DFT results

Calculations on La29As24Te4Se3 (I4/mmm) with r²SCAN+rVV10 yield a volume per atom of 29.7 A^3/atom.

With r²SCAN+rVV10, we obtain for MgAl2MoTe2S4 (R3m) a calculated E_gap of 0.97 eV.

With PBEsol, we obtain for Na3Li12ScV15O48B (P1) a volume per atom of 12.0 A^3/atom.

With PBEsol, we obtain for the ZrHf2YN4 (01-18) surface (R-3m) a surface energy γ of 1.56 J/m2.

With r²SCAN+rVV10, we obtain for the Ti8Na3B18 (0001) surface (P-6m2) a surface energy γ of 0.34 J/m2.

With G0W0@r²SCAN, we obtain for CaFe2O4-type La2BaO4 a calculated Eg^QP (G₀W₀) of 5.01 eV.

With r2SCAN, we obtain for TlNaF2 (Cmcm) (NSP calculation) a formation energy of -2.31 eV/atom.

Calculations on MgIn2Te4 (I-4) with PBEsol yield a B0 of 25 GPa.

With r²SCAN+U, scaled to measurement, we obtain for ZnMg3N2F2 (Imm2) a photoluminescence (PL) emission energy of divalent manganese from r2SCAN with a Hubbard U correction of 1.70 eV.

Calculations on the (1-10) surface of Mg15BeSnSi15As32 (P1) with r2SCAN yield a surface energy γ of 0.72 J/m2.

Calculations on the TaBe3N3 (10-11) surface (P63/mmc) with r2SCAN (remark: may be polar) yield a surface energy γ of 1.97 J/m2.

With r2SCAN, we obtain for RhNi2Si6 (I4/mmm) a B0 of 172 GPa.

Calculations on the CaCu5-type Fe5Th (10-10) surface with r2SCAN yield a surface energy γ of 1.89 J/m2.

With r2SCAN, we obtain for WSb2O6 (Pc) a calculated lowest direct bandgap of 2.20 eV. Measurements on WSb2O6 (P-1) find a band gap of 2.38 eV (nanostructure, UV-vis absorption edge of a suspension).

With PBEsol, we obtain for In3RhTe (Pnma) a formation energy of -0.19 eV/atom.

With r²SCAN+rVV10, we obtain for Mg3CdTe4 (P-43m) a formation energy of -0.90 eV/atom.

Calculations on NbTi3N4 (Pm-3m) with r2SCAN yield a volume per atom of 9.8 A^3/atom.

With r2SCAN, we obtain for the ZrTmGe4 (102) surface (Amm2) (a different cut) a surface energy γ of 1.15 J/m2.

With r²SCAN0, we obtain for TaZr3Ca23KO32 (Amm2) a net spin moment of 0.00 μ_B/atom.

Calculations on the AlCu (221) surface (Pm-3m) with r2SCAN yield a surface energy γ of 1.02 J/m2.

Calculations on Mo4Hf4C7N (P63mc) with r2SCAN yield a B0 of 303 GPa.

With r²SCAN+rVV10, we obtain for Ga3Al2O10As (R-3) a B0 of 145 GPa.

Calculations on InHfSc2BaCO (P4/nmm) with r2SCAN yield a formation energy of -1.35 eV/atom.

Calculations on Ag2LiSbS4 (Pmn21) with r²SCAN+rVV10 yield a crystal density of 4.27 g/cm3, an energy above the lowest-energy combination of other phases of 26 meV atom⁻¹ and an atomisation energy per atom of 3.30 eV/atom.

Calculations on Al2MoTiSi2 (Amm2) with r2SCAN yield a B0 of 146 GPa.

With r2SCAN, we obtain for CaBe(PO4)(OH) (P21/c) a crystal density of 2.97 g/cm3, an energy above the lowest-energy combination of other phases of -13 meV atom⁻¹ and an atomisation energy per atom of 5.58 eV/atom. As measured, CaBe(PO4)(OH) (P21/c) has a density of 2.95 g/cm³ (hydroxyl-herderite).

Calculations on 2H-silicon with derived from HSE06, and from the study of doping limits (r²SCAN, against HSE06's band edges) yield a width of the Fermi-level window between the doping limits of 3.65 eV.

With r2SCAN, we obtain for Co2V3B4 (Immm) a formation energy of -0.63 eV/atom.

With HSE06, we obtain for Sc3Rb4Sb3Se8 (P-3m1) a calculated E_gap of 0.94 eV.

Calculations on MnGe (manganese monogermanide) (Pnma) with r2SCAN yield a largest atomic magnetic moment of 2.27 Bohr magnetons and a magnetization of 0.81 T. Experiment gives MnGe (B20 cubic, P213) an ordered moment of 1.83 μB (for Mn, 10 K, neutron powder diffraction). Experiment gives MnGe (B20, P213) a saturation moment per atom of 0.95 μB (in a saturating field, 5 K, approximate; field-induced technical saturation above about 13 T, helimagnet, magnetization curves).

Calculations on Cr2Ni8O11 (P-1) with r²SCAN+U yield a shear modulus G of 104 GPa and a Young's modulus of 265 GPa.

Calculations on Ga4Zn4BaCs2Sb8O32 (P-4) (face: (1 2 2)) with r2SCAN (remark: with most of the surface rearranged) yield a proportion of the equilibrium crystal habit covered by {122} faces of 16 %.